- BaSrPtCl (space group P21/m): DFT-HSE06 volume 31 Å3/atom
- Cu3AsS4 (space group P-43m, cubic): HSE12 volume 18 Å3/atom [measured: Cu3AsS4 (Pmn21): volume 18.46 Å³/atom (diffraction)]
- MgSn4Se5 (magnesium tin selenide) (space group C2/m, monoclinic): DFT-r2SCAN volume 26 Å3/atom
- ZrRb2Cl2Br4 (space group C2/m, monoclinic), +1% axial strain in the [010] direction: DFT-r2SCAN volume 33 Å3/atom
- LiAgPb2Cl6 (lithium silver lead chloride) (space group R3, rhombohedral): MACE-MPA-0 (machine-learned potential) volume 28 Å3/atom
- HfNb2C2 (hafnium niobium carbide) (space group C2/m, monoclinic): optB88-vdW volume 14 Å3/atom
- RaIn2Br6 (space group R3): rVV10 volume 39 Å3/atom
- Bi2ScO4F (space group C2/m): SevenNet-l3i5 (machine-learned potential) volume 14 Å3/atom
- Ba-Sr-Ag-Bi compound BaSrAgBi (space group F-43m, cubic): DFT-r2SCAN volume 35 Å3/atom
- MgCa4Te2S3 (space group Imm2, orthorhombic): MS-PBEl volume 27 Å3/atom
- Pb2Zn3CdO6 (space group C2): DFT-PBEsol volume 13 Å3/atom
- CrNi2PtN (chromium nickel platinum nitride) (space group P4/mmm, tetragonal): DFT-r2SCAN volume 11 Å3/atom
- CdCuAgSiSe4 (space group I-4, tetragonal), +1.2% axial strain in the [110] direction: SevenNet-0 (machine-learned potential) volume 25 Å3/atom
- Ti-Pt-Ag compound TiPtAg (space group I4mm, tetragonal): OFR2 volume 16 Å3/atom
- cubic perovskite cesium cadmium chloride: PET-OMAD-S (machine-learned potential) volume 28 Å3/atom [measured: volume 28.12 Å³/atom (diffraction)]
- V-W compound VW (space group Cmmm, orthorhombic): DFT-HSE06 volume 14 Å3/atom